Computed values

r²SCAN run on CaRh3Ge2 (space group Imma) finished: formation enthalpy = -0.77 eV atom⁻¹
r²SCAN run on Hf3Os2Pb2 (space group No. 139) finished: magnetization M = 0.00 Bohr magnetons per atom
r²SCAN run on Cs2Cd3S4(010) slab (space group No. 72) finished: IP = 4.97 eV
r²SCAN+rVV10 run on SnI2 (space group P-3m1) finished: atomic volume = 40.6 A^3/atom
r²SCAN run on Lu27In7ZrN35 (space group No. 143) finished: formation enthalpy = -1.59 eV atom⁻¹
r²SCAN+rVV10 run on (H3O)Cd(HCl)Cl2F (space group No. 12) finished: atomic volume = 15.3 A^3/atom
r²SCANh run on SnAs (space group No. 55) finished: atomic volume = 33.8 A^3/atom
r²SCAN run on ThPd3Be2 (space group No. 191) (remark: the magnetic order is undecided) finished: magnetization M = 0.06 Bohr magnetons per atom
an optimally tuned hybrid with spin-orbit coupling run on Zn9Ge8Ta2O30 (space group R3) finished: theoretical VBM–CBM gap = 4.82 eV
r²SCAN run on Na2CuZnAl3Si2(001) slab (space group No. 44) finished: γ_surf = 0.28 J/m2
r²SCAN run on Al2CTe(101) slab (space group No. 122) finished: γ_surf = 1.00 J/m2
r²SCAN run on Pt3Ge (space group No. 12) finished: atomic volume = 15.4 A^3/atom
r²SCAN+rVV10 run on Er2RhAs2(10-13) slab (space group No. 194) finished: γ_surf = 1.33 J/m2
r²SCAN run on BaRh6SiAs3 (space group No. 187) finished: formation enthalpy = -0.72 eV atom⁻¹
r²SCAN+rVV10 run on Ta2VSe2S4 (space group Cm) finished: atomic volume = 20.2 A^3/atom
r²SCAN run on Y2Zr4C3N3 (space group No. 11) finished: elastic shear modulus = 159 GPa, Young modulus = 380 GPa
r²SCAN run on Ca24Mg7PtO32(101) slab (space group No. 69) finished: γ_surf = 0.76 J/m2
r²SCAN+rVV10 run on Ti6PdZn (space group No. 200), neutral Ti vacancy, at the Ti-rich extreme finished: E_form = 2.25 eV
r²SCAN run on kesterite Ag2ZnSiS4 finished: formation enthalpy = -0.61 eV atom⁻¹
r²SCAN run on Ba3(AsO4)2 (space group No. 166) finished: atomic volume = 15.8 A^3/atom [lab value: volume = 15.63 Å³/atom (diffraction)]
r²SCAN run on WNi6Sb (space group P-3m1), (0001) surface, slab: large finished: hydrogen adsorption energy calculated with the r²SCAN functional = -0.46 eV, chlorine adsorption energy calculated with the r²SCAN functional = -1.00 eV, hydrogen adsorption energy minus chlorine adsorption energy with the r2SCAN meta-GGA functional = 0.54 eV
r²SCAN run on ScHfGe4 (space group No. 12), slab: large finished: fluorine adsorption energy calculated with the r²SCAN functional = -1.77 eV
HSE06+D3 run on InAl3Sb4 (space group P-43m) finished: atomic volume = 29.4 A^3/atom
r²SCAN run on NaLiRh5CuAu4In20 (space group No. 8) finished: incompressibility = 85 GPa
r²SCAN run on Na5SiP3 (space group No. 14) finished: magnetization M = 0.00 Bohr magnetons per atom
r²SCAN run on Ti4N5 (space group P-4m2) finished: elastic shear modulus = 71 GPa, Young modulus = 178 GPa
r²SCAN+U run on LiCa7Fe8Te8O48 (space group No. 1) finished: theoretical VBM–CBM gap = 0.36 eV
r²SCAN run on Ta2N3 (space group No. 115), neutral N vacancy, at the N-rich extreme finished: E_form = 2.29 eV
r²SCAN+rVV10 run on Ti3ON (space group R3c), (10-11) surface finished: γ_surf = 2.52 J/m2
r²SCAN run on Rh3In5GaTe (space group No. 42) finished: magnetization M = 0.00 Bohr magnetons per atom
r²SCAN0 run on PoO2 (space group No. 225) finished: theoretical VBM–CBM gap = 3.54 eV
r²SCAN run on Hf2Ni (space group No. 140) finished: rms Fermi velocity = 2.22 10⁵ m/s, Drude plasma frequency for E ∥ a = 1.87 eV, ωp (E ∥ b) = 1.87 eV, plasma energy along the c direction = 2.29 eV